Ru2NbTi (No. 123) by DFT (PBEsol) => density of states within about 0.2 eV of the Fermi level 0.760 states/eV per atom, mean Fermi velocity 3.512 10⁵ m/s
LuLaMgO4 (No. 107), at 3 GPa by DFT (PBEsol) => electron effective mass 0.53 m_e
LiAg3 (Cmmm) by DFT (LDA) => theoretical band gap 0.00 eV
ZnCd2Se2Te (No. 71) by PET-OMat-S (machine-learned potential) => lowest optical phonon at the zone centre (negative if imaginary) -35.27 cm⁻¹
AuAgZn2 (Fm-3m), +2.4% biaxial strain in the (001) plane, other dimensions held by DFT (PBE) => density of states within about 0.2 eV of the Fermi level 0.243 states/eV per atom, mean Fermi velocity 14.12 10⁵ m/s, energy relative to the unstrained cell 12.56 meV/atom, mean in-plane stress, positive in tension 4.708 GPa
T-TaYO4 by PET-OMAD-S (machine-learned potential) => volume 12.1 Å³/atom [lab value: TaYO4 (P2/c): volume = 12.21 Å³/atom (diffraction)]
Cu4ZrLu2Ca (No. 166) by MACE-MPA-0 (machine-learned potential) (remark: without LO-TO splitting) => highest zone-center phonon 183 cm-1
Ba3Sn2 (P43212) by DFT (r2SCAN) => hole mass (harmonic mean over directions) 0.858 m_e
Ni2Pd2Rh3 (No. 160) by DFT (PBE) => density of states within about 0.2 eV of the Fermi level 1.665 states/eV per atom, spin polarisation near the Fermi level -33.30 %, largest spin moment on one atom 0.820 μB
GaAgOTe (No. 160) by DFT (LDA) (remark: doubtful) => longest distance from Ag to its first shell of neighbours 3.261 Å
MgMn2Se3 (Cmcm), +1.5% biaxial strain in the (001) plane by DFT (PBE) => magnetic moment 0.00 μB/atom
Ga2ScPO7 (No. 8) by hybrid DFT (HSE06) => theoretical smallest direct gap 6.133 eV
Al2LaYO6 (No. 164) by DFT (PBE) (remark: without LO-TO splitting) => highest zone-center phonon 855 cm-1
HfNbN2 (P4/mmm), on the lattice of HfZrN2 by DFT (PBEsol) => elastic constant C33 507.9 GPa, elastic constant C44 104.5 GPa, Poisson's ratio (Hill average) 0.259, longitudinal speed of sound in a polycrystal 6.267 km/s, transverse speed of sound in a polycrystal 3.574 km/s, elastic Debye temperature 523.0 K
LiRb3O2 (No. 224) by DFT (LDA) (remark: doubtful: it includes the strain energy of another functional's geometry) => formation energy -1.23 eV/atom
Li4Ag3NaS4 (No. 215), -1% biaxial strain in the (001) plane by DFT (LDA) => energy relative to the unstrained cell 0.886 meV/atom, mean in-plane stress, positive in tension -0.875 GPa
Cd2CaPSb (No. 156) by DFT (PBEsol) => elastic constant C44 23.90 GPa
Al8P7As (R3m) by PET-OMAD-S (machine-learned potential) => formation energy -0.55 eV/atom
Ni2K2CsF9 (No. 194) by PBE+U => largest spin moment on one atom 2.290 μB
Ag2Se (No. 63), started as Pnma by WC (remark: doubtful: it includes the strain energy of another functional's geometry) => energy relative to the Cmcm structure 0.56 meV/atom
orthorhombic TiBaO3, +2% uniaxial strain along [010] by HSEsol => theoretical smallest direct gap 4.545 eV [lab value: unstrained TiBaO3 (tetragonal, P4mm): smallest direct gap = 3.13 eV (single crystal, 298 K, from k^2 extrapolation, optical absorption edge)]
AlGaP2 (No. 160), at 6 GPa by DFT (PBEsol) => volume 19.1 Å³/atom
quartz (SiO2) (No. 152), -2.4% biaxial strain in the (0001) plane by non-SCC DFTB (tight binding) => energy relative to the unstrained cell 3.545 meV/atom, mean in-plane stress, positive in tension -2.032 GPa
bcc Ta by rSCAN => elastic constant C44 72.66 GPa [lab value: C44 = 82.6 GPa (single crystal)]